Calculated properties

defect chalcopyrite ZnAl2Se4, at 600 K; r²SCAN; lattice thermal conductivity (a) 4.1 W/(m K); lattice thermal conductivity (b) 4.1 W/(m K); lattice thermal conductivity (c) 5.0 W/(m K)
triclinic MnNb4O12 in #1, at 300 K; r2SCAN+U; lattice thermal conductivity (a) 5.2 W/(m K); lattice thermal conductivity (b) 5.0 W/(m K); lattice thermal conductivity (c) 4.0 W/(m K)
Mg3B7O13F boracite, at 300 K; r²SCAN; lattice thermal conductivity 15 W/(m K); isotopically pure lattice thermal conductivity 15 W/(m K); lattice thermal conductivity in 100 nm grains 7.8 W/(m K); lattice thermal diffusivity 6.4 mm²/s; isochoric heat capacity 2.40 MJ/(m³ K); heat capacity weighted anharmonic linewidth percent of frequency 0.74
ReGaSi in P4/nmm, at 300 K; r²SCAN; lattice thermal conductivity (a) 17 W/(m K); lattice thermal conductivity (b) 17 W/(m K); lattice thermal conductivity (c) 11 W/(m K)
Ag2GaAlO4 in P-3m1, at 600 K; r²SCAN; lattice thermal conductivity 12 W/(m K); isotopically pure lattice thermal conductivity 12 W/(m K); lattice thermal conductivity in 100 nm grains 9.3 W/(m K); lattice thermal diffusivity 3.5 mm²/s; isochoric heat capacity 3.35 MJ/(m³ K); heat capacity weighted anharmonic linewidth percent of frequency 2.8
monoclinic Sc2Se3 in #15, at 600 K; r²SCAN; lattice thermal conductivity 2.0 W/(m K); isotopically pure lattice thermal conductivity 2.0 W/(m K); lattice thermal conductivity in 100 nm grains 1.5 W/(m K); lattice thermal diffusivity 1.2 mm²/s; isochoric heat capacity 1.69 MJ/(m³ K); heat capacity weighted anharmonic linewidth percent of frequency 3.8
rhombohedral SbSiTe3 in #148, at 300 K; r2SCAN+rVV10; lattice thermal conductivity (a) 2.6 W/(m K); lattice thermal conductivity (b) 2.6 W/(m K); lattice thermal conductivity (c) 0.74 W/(m K); vs measured: thermal conductivity = 1 W/(m K) (polycrystal, 310 K, less the electrons' part)
tetragonal AlCrGeO6 in #102, at 300 K; r2SCAN+U; lattice thermal conductivity 16 W/(m K); isotopically pure lattice thermal conductivity 16 W/(m K); lattice thermal conductivity in 100 nm grains 9.2 W/(m K); lattice thermal diffusivity 5.0 mm²/s; isochoric heat capacity 3.12 MJ/(m³ K); heat capacity weighted anharmonic linewidth percent of frequency 1.3
monoclinic Ba2CeSbO6 in #12, at 300 K; r2SCAN+U; lattice thermal conductivity (a) 1.7 W/(m K); lattice thermal conductivity (b) 1.7 W/(m K); lattice thermal conductivity (c) 1.8 W/(m K)
rhombohedral Sr3SmRhO6 in #167, at 600 K; r²SCAN; lattice thermal conductivity 2.5 W/(m K); isotopically pure lattice thermal conductivity 2.5 W/(m K); lattice thermal conductivity in 100 nm grains 2.2 W/(m K); lattice thermal diffusivity 0.93 mm²/s; isochoric heat capacity 2.73 MJ/(m³ K); heat capacity weighted anharmonic linewidth percent of frequency 4.3
orthorhombic VOCl in #59, at 600 K; r2SCAN+U+rVV10; lattice thermal conductivity (a) 10 W/(m K); lattice thermal conductivity (b) 9.4 W/(m K); lattice thermal conductivity (c) 0.87 W/(m K)
monoclinic Ca5As4P4 in #12, at 600 K; r²SCAN; lattice thermal conductivity 1.6 W/(m K); isotopically pure lattice thermal conductivity 1.6 W/(m K); lattice thermal conductivity in 100 nm grains 1.3 W/(m K); lattice thermal diffusivity 0.94 mm²/s; isochoric heat capacity 1.69 MJ/(m³ K); heat capacity weighted anharmonic linewidth percent of frequency 5.2
orthorhombic Cu2MgSiSe4 in #31, at 300 K; r²SCAN; lattice thermal conductivity (a) 3.7 W/(m K); lattice thermal conductivity (b) 3.1 W/(m K); lattice thermal conductivity (c) 3.6 W/(m K)
Rb2PdTe2 in Immm, at 300 K; r2SCAN+rVV10; lattice thermal conductivity (a) 2.9 W/(m K); lattice thermal conductivity (b) 1.2 W/(m K); lattice thermal conductivity (c) 1.1 W/(m K)
tetragonal CuIn5Se4S4 in #111, at 300 K; r2SCAN+rVV10; lattice thermal conductivity 3.6 W/(m K); isotopically pure lattice thermal conductivity 3.7 W/(m K); lattice thermal conductivity in 100 nm grains 2.2 W/(m K); lattice thermal diffusivity 2.4 mm²/s; isochoric heat capacity 1.50 MJ/(m³ K); heat capacity weighted anharmonic linewidth percent of frequency 1.5
monoclinic LaEuI4 in #15, at 600 K; r2SCAN+rVV10; lattice thermal conductivity 0.42 W/(m K); isotopically pure lattice thermal conductivity 0.42 W/(m K); lattice thermal conductivity in 100 nm grains 0.39 W/(m K); lattice thermal diffusivity 0.39 mm²/s; isochoric heat capacity 1.08 MJ/(m³ K); heat capacity weighted anharmonic linewidth percent of frequency 6.7